First-principles data

V2W2CN3 (Pmm2), +2% biaxial strain in the (001) plane by optB88-vdW -> DOS near EF (about ±0.2 eV) 0.326 states/eV per atom, strain energy 18.00 meV per atom, half-trace of the in-plane stress tensor (compression negative) 14.58 GPa
Hf4CAs4 (I4/mmm) by SCAN (remark: doubtful: it includes the strain energy of another functional's geometry) -> enthalpy of formation -0.42 eV/atom
Mn3FeNi12 (P4/mmm) by PET-OMat-S (machine-learned potential) -> enthalpy of formation -0.12 eV/atom
aluminium trichloride, atomically thin sheet, +2% biaxial strain in its plane by GLLB-SC -> calculated minimum direct band gap 9.251 eV
NbMnP (Pnma), -3% uniaxial strain along [010] by MACE-MPA-0 (machine-learned potential) -> mean atomic volume 13.1 A^3/atom
In3GaS4 (I-42m) by PBEsol (remark: without LO-TO splitting) -> top zone-centre optical mode 351 1/cm
GeSb2Se4, atomically thin sheet by HSEsol -> calculated minimum direct band gap 0.558 eV
Ga4SbN3 (P-43m) by PET-OMAD-S (machine-learned potential) -> Voigt–Reuss–Hill shear modulus 57.99 GPa, Young's modulus (Voigt–Reuss–Hill average) 149.3 GPa, elastic stiffness c11 173.4 GPa, elastic stiffness c12 88.87 GPa, elastic stiffness c44 71.70 GPa
AlB3N4 (Imm2), at 4.5 GPa by r2SCAN+D3(BJ) -> length of lattice vector a 2.610 Å, b-axis length 25.09 Å, unit-cell edge length c 4.465 Å, mass per unit volume 2.623 g/cm³, mean NN distance 1.490 Å, minimum distance from B to its nearest neighbors 1.393 Å
H4CoO2BrCl (Cm), no spin by PBE -> length of lattice vector a 7.824 Å, unit-cell edge length c 3.598 Å, mass per unit volume 3.022 g/cm³, mean NN distance 1.400 Å
GeSiO4 (C2), -1.2% biaxial strain in the (001) plane by vdW-DF-cx -> me* 0.90 m_e
In3GaAl2N6 (Cm) by MACE-MPA-0 (machine-learned potential) -> enthalpy of formation -0.50 eV/atom
MoSSe (P-6m2) by LDA -> calculated band-gap energy 0.65 eV; vs experiment: MoSSe (P3m1): optical gap = 1.68 eV (film, 1 layer, photoluminescence)
Li2O (Fm-3m) by PBEsol (remark: without LO-TO splitting) -> top zone-centre optical mode 539 1/cm; vs experiment: highest zone-centre phonon = 520 cm⁻¹ (antifluorite, powder, Raman spectroscopy)
Co3GeSnS2 (R-3m), -1% biaxial strain in the (0001) plane by PBEsol -> total magnetic moment per atom 0.00 Bohr magnetons per atom
Al3P2As (P3m1), +1.6% biaxial strain in the (0001) plane by revPBE+D3(BJ) -> hole effective mass mh* harmonically averaged over directions 0.321 m_e, strain energy 6.172 meV per atom, half-trace of the in-plane stress tensor (compression negative) 2.943 GPa